DFT results

When the (311) surface of VRh3 in Pm-3m (4.5 Å film) is calculated with GGA-PBEsol, the work function is 4.7 eV.
We ran r2SCAN meta-GGA on substitutional Ge on the Sn site in tetragonal Co<sub>2</sub>MnSn in No. 123 (12.5% Ge) and found that its density of states within about 0.4 eV of the Fermi level is 0.646 states/eV per atom, its spin polarisation near the Fermi level is -0.86 %, its net spin moment of the cell is 40.42 μB and its largest spin moment on one atom is 3.427 μB.
When the (110) tetragonal MgRh<sub>2</sub>W surface in No. 123 (10.1 Å film) is calculated with GGA-PBEsol, the calculated band gap is 0.0 eV.
When a neutral N vacancy in TiVN in P3m1 (27-atom cell) is calculated with HSE06 hybrid DFT, the density of states within about 0.4 eV of the Fermi level is 0.361 states/eV per atom.
We ran PBEsol+DMFT on a neutral Co antisite on the Ag site in cubic AgCo<sub>4</sub>Nb in No. 216 (24-atom cell) and found that its largest lasting moment of a d shell in the paramagnet is 1.474 μB and its largest instantaneous moment of a d shell is 1.822 μB.
We ran r2SCAN meta-GGA on NiCo2O4 in Imma and found that its density of states within about 0.4 eV of the Fermi level is 0.390 states/eV per atom, its spin polarisation near the Fermi level is 32.30 % and its largest spin moment on one atom is 2.388 μB.
When the (100) tetragonal AuBaSiZn<sub>2</sub> surface in No. 107 (6.6 Å film) is calculated with TASK, the density of states within about 0.2 eV of the Fermi level is 0.426 states/eV per atom.
We ran HSE06 hybrid DFT on the (010) monoclinic AsGaIn<sub>2</sub>P<sub>2</sub> surface in No. 8 (10.2 Å film) and found that its calculated smallest direct gap is 1.796 eV.
We ran GGA-PBEsol on cubic O<sub>6</sub>PtRa<sub>2</sub>Sr in No. 225 and found that its bulk modulus is 111 GPa.
When monoclinic C<sub>9</sub>Mg<sub>2</sub>Nb<sub>16</sub> in No. 8 (far pair) is calculated with r²SCAN+rVV10 (remark: doubtful), the interaction energy of the pair (negative for attraction) is -0.166 eV.
When the (11-20) hexagonal As<sub>2</sub>TiZr surface in No. 186 (7.4 Å film) is calculated with HSE06 hybrid DFT (remark: doubtful: it includes the strain energy of another functional's geometry), the surface energy is 1.5 J/m².
We ran r2SCAN meta-GGA on the (101) tetragonal CoIn<sub>2</sub> surface in No. 140 (10.5 Å film) (remark: doubtful) and found that its density of states within about 0.2 eV of the Fermi level is 0.608 states/eV per atom.
We ran optB88-vdW on trigonal AgAl<sub>3</sub>Pd in No. 156 and found that its calculated band gap is 0.0 eV.
We ran WC on La2Ni2Pd4B in I4/mmm and found that its density of states within about 0.4 eV of the Fermi level is 0.412 states/eV per atom.
When substitutional Sb on the Pb site in monoclinic O<sub>7</sub>PbTi<sub>3</sub> in No. 11 (1 in 4) is calculated with AM05 (remark: doubtful: it includes the strain energy of another functional's geometry), the substitution energy is 1.0 eV.
When monoclinic CoNi<sub>2</sub>Si<sub>3</sub> in No. 11 is calculated with r2SCAN meta-GGA, the mean distance from Ni to its 6 nearest neighbours is 2.359 Å.
When tetragonal CrF<sub>6</sub>Nb in No. 123 is calculated with GGA-PBEsol, the volume is 16 Å³ per atom. Experimentally, CrF6Nb (I4/mmm) has a volume of 16.22 Å³/atom (293 K, diffraction).
We ran rVV10 on a neutral S-on-Sn antisite (site 2 of 4) in Sn4S3Se2Te3 in P3m1 (36-atom cell) and found that its density of states within about 0.4 eV of the Fermi level is 0.359 states/eV per atom.
When substitutional Sc on the Y site (15-fold site) in hexagonal Co<sub>12</sub>P<sub>7</sub>Y<sub>2</sub> in No. 174 (1 in 4) is calculated with r²SCAN+rVV10 (remark: doubtful: the cells may differ in a second way, such as a distortion that only some of them made, so their differences needn't come from the stated change), the net spin moment of the cell is 14.26 μB.
We ran GGA-PBEsol on orthorhombic AlRu<sub>3</sub>Sc<sub>2</sub> in No. 65 and found that its lowest optical phonon at the zone centre (negative if imaginary) is 107.0 cm⁻¹.
When a sheet of Hf2S3Se in Pm (3 layers) is calculated with HSE06+D3 (remark: doubtful), the ionization energy is 6.6 eV.
When the (110) tetragonal Fe<sub>5</sub>NiPd<sub>2</sub>Pt<sub>2</sub> surface in No. 99 (7.5 Å film) is calculated with r2SCAN meta-GGA, the magnetic moment is 1.8 μB per atom.
We ran LAK on Ba4Zn4P2BiSbO2 in P1 (remark: doubtful: it includes the strain energy of another functional's geometry) and found that its energy of mixing from Ba2Zn2PSbO and Ba2Zn2PBiO in the Cm structure is 0.505 meV/atom.
When a (001) film of GdP (about 8 Å thick) is calculated with r2SCAN meta-GGA, the magnetic moment is 3.5 μB per atom.